First-principles data

When rhombohedral Al2PAs (#160) is calculated with LDA, the formation energy is -0.53 eV/atom.
When IrPdGeSi (Pm) is calculated with GGA-PBE, the volume is 15.6 Å³/atom.
When monoclinic Al2Ga3P2Sb3 (#8) is calculated with r²SCAN+rVV10 (remark: doubtful: it includes the strain energy of another functional's geometry), the formation energy is -0.32 eV/atom.
We ran GGA-PBEsol on cubic Fe2GeS4 (iron germanium sulfide) (#227) (biaxially strained by +1.6% in the (001) plane, cell otherwise fixed) and found that its density of states within about 0.4 eV of the Fermi level is 0.602 states/eV per atom and its mean in-plane stress, positive in tension is 3.580 GPa.
When hexagonal La2Ge (lanthanum germanide) (#194) is calculated with GGA-PBEsol, the density is 7.176 g/cm³, the mean distance to the nearest neighbour is 3.151 Å, the lattice constant a is 5.293 Å, the lattice constant c is 6.683 Å and the mean distance from the La site to its first shell of neighbours is 3.391 Å.
When KLaSn2O6 (P4/mmm) (+1.6% biaxial strain in the (001) plane) is calculated with r²SCAN, the energy relative to the unstrained cell is 6.407 meV/atom and the mean in-plane stress, positive in tension is 4.981 GPa.
We ran GGA-PBE on orthorhombic Hf3ZrN2 (hafnium zirconium nitride) (#38) (-1% isotropic strain within the (001) plane) and found that its longest distance from Hf to its first shell of neighbours is 2.249 Å and its strain normal to the (001) plane is 0.619 %.
We ran HSE06@PBE on chalcopyrite magnesium silicon nitride (#122) (-1.2% isotropic strain within the (001) plane) and found that its computed smallest direct gap is 5.045 eV. In the lab, MgSiN2 (Pna21) shows a smallest direct gap of 6.35 eV (film, optical transmittance).
When trigonal TiSiC2 (#156) is calculated with GGA-PBE, the hole mass (harmonic mean over directions) is 0.703 m_e, the shear modulus (Hill average) is 82.26 GPa, the Young's modulus (Hill average) is 214.5 GPa, the elastic constant C11 is 334.8 GPa and the elastic constant C12 is 104.2 GPa.
We ran GGA-PBE on cubic PtPdSi (platinum palladium silicide) (#216) and found that its bulk modulus is 184 GPa.
We ran r²SCAN on orthorhombic VTiSi2 (vanadium titanium silicide) (#65) and found that its lattice constant a is 3.461 Å, its lattice constant b is 4.226 Å, its lattice constant c is 7.432 Å, its density is 4.734 g/cm³, its mean distance to the nearest neighbour is 2.513 Å and its shortest distance from Si to its first shell of neighbours is 2.486 Å.
We ran GGA-PBEsol on orthorhombic Mo2WN3 (molybdenum tungsten nitride) (#36) (at the lattice parameters of Mo2CrN3) and found that its computed band gap is 0.00 eV.